DFT results

AM05 run on Cr6GaP [Pm-3] finished: density of states within about 0.2 eV of the Fermi energy = 0.651 states/eV per atom
WC run on ZrMnPt2 [P4/mmm] (remark: doubtful) finished: E_MAE (easy axis > 0) = 0.300 meV atom⁻¹, magnetocrystalline anisotropy constant K (K > 0 for an easy axis) = 3.086 MJ/m³
PBE+U run on K5VO5 [C2/c] finished: cell volume per atom = 18.4 Å^3/atom
DFT (LDA) run on Cs2PtTe2 [Immm] finished: calculated lowest direct band-gap energy E_dir = 1.404 eV
DFT (r2SCAN) run on TaVN [P4/nmm] finished: density = 11.75 g/cm³, average nearest-neighbor distance ⟨dNN⟩ = 2.138 Å, unit-cell edge length a = 3.052 Å, lattice parameter c = 7.461 Å, mean first-shell distance at the V site = 2.115 Å
HSE06+D3 run on C20Br14N4 [P-1], P = 3 GPa finished: unit-cell edge length a = 8.229 Å, lattice parameter b = 8.318 Å, lattice parameter c = 10.92 Å, density = 3.658 g/cm³, average nearest-neighbor distance ⟨dNN⟩ = 1.544 Å
r2SCAN+rVV10 run on CrNiF6 [R-3], -1% (0001) biaxial strain finished: cell volume per atom = 10.9 Å^3/atom
HSE06+D3 run on CCl3F3Sn [C2/m] finished: average distance from the Sn site to its 4 nearest neighbors = 2.272 Å
DFT-PBEsol run on MnNi3S4 [P-43m] finished: density = 4.589 g/cm³, average nearest-neighbor distance ⟨dNN⟩ = 2.153 Å, unit-cell edge length a = 5.066 Å, average distance from the Mn site to its 10 nearest neighbors = 2.376 Å
DFT (r2SCAN) run on CrCo7 [P4/mmm], +3% biaxial strain in the (001) plane finished: magnetic moment per atom = 1.89 μ_B/atom
DFT (r2SCAN) run on YTaO4 [Cmc21], on the lattice of BiTaO4 finished: average nearest-neighbor distance ⟨dNN⟩ = 2.020 Å, average distance from the Y site to its 6 nearest neighbors = 2.399 Å
r2SCANh run on Ag2CdS2 [P21/c] finished: calculated bandgap energy = 1.18 eV
hybrid DFT (HSE06) run on TaW2Ag [Fm-3m] finished: density of states within about 0.2 eV of the Fermi energy = 0.524 states/eV per atom
rSCAN run on CsMg2Cd2As3 [Pmmm] (remark: doubtful: it includes the strain energy of another functional's geometry) finished: heat of formation = -0.60 eV per atom
DD-r2SCANH run on scheelite-type calcium molybdate finished: calculated lowest direct band-gap energy E_dir = 6.146 eV [expt.: band gap = 3.87 eV (powder, optical band gap)]
rev-vdW-DF2 run on TiNb3Se8 [P-3m1] finished: calculated bandgap energy = 0.00 eV